Simulation summary

Formula  Symmetry  Case  expt.  Functional  Remark  Maximum zone-center phonon frequency (no LO-TO splitting) [cm-1]
Cu2CdTiS4  I-42m  -  -  r2SCAN meta-GGA  without LO-TO splitting  411
rock-salt LaSb  Fm-3m  +2% biaxial strain in the (001) plane  -  GGA-PBE  without LO-TO splitting  124
Sr2NbSnO6  P4/mmm  -  -  MACE-MPA-0 (machine-learned potential)  without LO-TO splitting  607
hexagonal close-packed Pd  -  -  -  rev-vdW-DF2  without LO-TO splitting  220
HfGeO4  Cmmm  (001) in-plane biaxial strain of -1.5%  -  SevenNet-l3i5 (machine-learned potential)  without LO-TO splitting  791
Ge3Cd3STe5  Pmmm  -  -  MACE-MPA-0 (machine-learned potential)  without LO-TO splitting  177
LiAgAuSn  F-43m  -  -  PET-OMat-S (machine-learned potential)  without LO-TO splitting  270
rhombohedral Ni3S2  -  (0001) in-plane biaxial strain of +1.5%  unstrained Ni3S2 (R32): highest zone-centre phonon 351 cm⁻¹ (Raman)  MACE-MPA-0 (machine-learned potential)  without LO-TO splitting  263
LaAlSi  I4_1md  (001) in-plane biaxial strain of -1%  unstrained LaAlSi (body-centered tetragonal, LaPtGe-type, I41md): highest zone-centre phonon 422 cm⁻¹ (single crystal, 300 K, polarized Raman spectroscopy)  GGA-PBE  without LO-TO splitting  410
InAl2AsSb2  Cm  -  -  GGA-PBEsol  without LO-TO splitting  336
Ga4NP3  P-4m2  [100]–[001] shear strain: +2.25%  -  PET-OMAD-S (machine-learned potential)  without LO-TO splitting  472
WC-type NbN  -  -  -  PET-OMat-S (machine-learned potential)  without LO-TO splitting  531